Simulation summary

crystal & space group & case & functional & remark & result & measured \\
\hline
TiVAl₂ & P4/mmm & - & DFT-r2SCAN & - & bulk modulus 137 GPa & - \\
Cs₃V₂F₉ & Ama2 & - & r2SCAN+U & - & density 4.01 g/cm³; energy above competing phases 39 meV/atom & - \\
VRhAs & P4/nmm & - & DFT-r2SCAN & - & energy of formation -0.5 eV per atom & - \\
Ca₅Sb₃ & I4/mcm & - & DFT-PBE & - & calculated band gap 0.0 eV & - \\
sodium iodide (NaI) & P6₃/mmc & - & DFT-PBE & - & volume 42 Å³ per atom & NaI (Fm-3m): volume = 33.90 Å³/atom (diffraction) \\
Y₃Cu₇S₈ & P3m1 & - & DFT-PBE & - & calculated least direct gap 1.17 eV & - \\
BeB₇ & Cm & compare: mixture & BEEF-vdW against the same mixture & - & energy in BEEF-vdW above the mixture of its competing phases -47 meV per atom & - \\
Cs₂NaYBr₆ & I4/m & - & r2SCAN+rVV10 & - & net moment 0.0 μB per atom & - \\
La2CuO4 & P4/nmm & - & DFT-r2SCAN & - & energy of formation -2.9 eV per atom & - \\
Al₁₇Mo₄S₃₂ & R3m & compare: mixture & RPBE against the same mixture & - & energy in RPBE above the mixture of its competing phases 32 meV per atom & - \\
sodium cyanide (NaCN) & Imm2 & - & DFT-r2SCAN & - & volume 16 Å³ per atom & - \\
lithium peroxide (Li₂O₂) & Pnnm & - & DFT-HSE06 & - & calculated least direct gap 5.78 eV & Li2O2 (P63/mmc): optical gap = 3.0 eV (powder, 295 K, UV/Vis diffuse reflectance) \\
rock-salt PbTe & Fm-3m & - & DFT-r2SCAN & - & electronic permittivity 23.45 & electronic permittivity = 32.8 (low temperature) \\
NaNiF3 & Pnma & - & DFT-PBE & - & volume 12 Å³ per atom & volume = 11.42 Å³/atom (293 K, diffraction) \\
KAlSiO4 & R-3 & - & DFT-r2SCAN & - & net moment 0.0 μB per atom & - \\
K₂Mg₂(CO₃)₃ & P6₃/mmc & - & r2SCAN+rVV10 & - & density 2.74 g/cm³; energy above competing phases 53 meV/atom; cohesive energy 5.49 eV/atom & - \\
actinium oxybromide (AcOBr) & P4/nmm & - & vdW-DF3-opt2 & - & calculated least direct gap 4.04 eV & - \\
Li₅CuO₃ & Cmme & - & DD-r2SCANH with spin-orbit coupling & - & excess of the least direct gap over the band gap by DD-r2SCANH 0.00 eV & - \\
LaBiTe₃ & R3m & - & DFT-HSE06 & - & calculated band gap 1.4 eV & - \\
Hf₃(BO₃)₄ & R3̄ & - & DFT-PBE & - & net moment 0.0 μB per atom & - \\
ThCN & C2/c & - & DFT-r2SCAN & - & shear modulus 26 GPa; Young's modulus 73 GPa & - \\
Cs2CrF5 & P4/mmm & - & r2SCAN+U & - & density 3.97 g/cm³; energy above competing phases -14 meV/atom & - \\
CsCO2N4 & P-1 & - & DFT-r2SCAN & - & net moment 0.0 μB per atom & - \\
NiVOF₅ & Pc & - & r2SCAN+U+rVV10 & - & net moment 0.0 μB per atom & - \\
Fe₂OCl₄ & P1̄ & - & r2SCAN+U+rVV10 & - & largest atomic moment 3.56 μB; magnetisation 0.00 T; lead of parallel spins over the best other order -198.2 meV per magnetic atom & - \\
ErAuSb & F-43m & - & r2SCAN+rVV10 & 4f moments left out & net moment 0.0 μB per atom & - \\
Li₂NiFeO₄ & P2/m & - & DFT-r2SCAN & the magnetic order is undecided & net moment 0.8 μB per atom & - \\
Mn₂CoPt₄ & P2/m & - & DFT-r2SCAN & - & volume 14 Å³ per atom & - \\
Ti4CoSi3 & I4/mcm & - & the learned potential PET-OMATPES, at its own relaxed structure and not DFT's & - & volume in a learned potential, at its own relaxed structure 14.07 Å³ per atom; formation energy in a learned potential, at its own relaxed structures -0.734 eV per atom; energy above rivals in a learned potential, at its own relaxed structures 61 meV per atom & - \\
LiF·2H2O & P41212 & - & r2SCAN+rVV10 & - & energy of formation -1.6 eV per atom & - \\
Mg₂Zr₇Pt & P4/mmm & - & DFT-r2SCAN & the magnetic order is undecided & net moment 0.1 μB per atom & - \\
SrCaHf₂O₆ & R3 & compare: mixture & BEEF-vdW & - & formation energy in BEEF-vdW -3.360 eV per atom; spread of the formation energy over BEEF-vdW's ensemble 0.316 eV per atom; spread of the energy above the mixture of its competing phases 21 meV per atom; share of the ensemble in which it lies below the mixture of its competing phases 2 % & - \\